{"formula": "CsI3 (001)", "sg": "Pnma", "case": "d_slab = 10.1 Å", "measured": "bulk CsI3 (Pnma): band gap = 1.79 eV (single crystal)", "xc": "hybrid DFT (HSE06)", "computed min. direct gap [eV]": 2.740}
{"formula": "GaAlAs2", "sg": "P3m1", "case": "(11-20) surface, 8.0 Å film", "xc": "HSE06@PBE", "ionization energy [eV]": 5.73}
{"formula": "TlCl", "sg": "Fm-3m", "case": "point defect Te_Cl, sublattice concentration 1/16", "xc": "DFT-PBEsol", "total spin magnetic moment of the cell [Bohr magnetons]": 1, "largest local magnetic moment (spin contribution) [Bohr magnetons]": 0.241}
{"formula": "C16 Zr2Rh", "measured": "band gap = 0 eV (a metal, no gap)", "xc": "WC", "computed band gap [eV]": 0.00}